Crystal & Symmetry & Case & Method & Computed band gap [eV] & measured \\
\hline
CuAl2-type Ta2Ni & I4/mcm & (101) surface, 3.8 Å film & DFT-PBE & 0.00 & bulk Ta2Ni (C16, I4/mcm): band gap 0 eV (a metal, no gap) \\
NaBiTe$_2$ & R3m, #160 & (11$\bar{2}$0) surface plane, film thickness 5.2 Å & DFT-r2SCAN & 1.20 & - \\
InSe & R3m & sheet, 3 layers & GLLB-SC & 1.57 & InSe (R3m): band gap 1.67 eV (nanostructure, 3 layers, 300 K, Photoluminescence) \\
PbGe & P3m1, #156 & (11$\bar{2}$0) surface plane, film thickness 3.9 Å & DFT-PBEsol & 0.00 & - \\
2H-ZnS & - & - & GLLB-SC & 3.84 & band gap 3.91 eV (2H, 2 K, gap at Gamma) \\
SiGeCO6 & P2 & - & DFT-r2SCAN & 5.08 & - \\
ordered Hf$_{0.5}$Zr$_{0.5}$O$_2$ & Pmmn, #59 & (010) surface plane, film thickness 7.2 Å & HSE06@PBE & 5.44 & - \\
AuIn$_2$ & - & thin film exposing the (111) face, ~11 Å thick, outermost In replaced by Si & DFT-PBE & 0.00 & - \\